Calculated properties

With HSE, we obtain for Mg2Hg4Se5S (space group Cm) a calculated bandgap of 1.00 eV.
Calculations on MoWNbTa (space group F-43m, #216) with PET-OMat-S (machine-learned potential) yield a G_VRH of 59.96 GPa, a polycrystalline Young's modulus (Hill) of 165.2 GPa, a c11 of 341.9 GPa, a c12 of 166.8 GPa, a c44 of 46.34 GPa and a Hill-averaged Poisson ratio of 0.378. In the lab, MoWNbTa (alloy, Im-3m) shows a Young's modulus of 220 GPa (296 K, static compression test).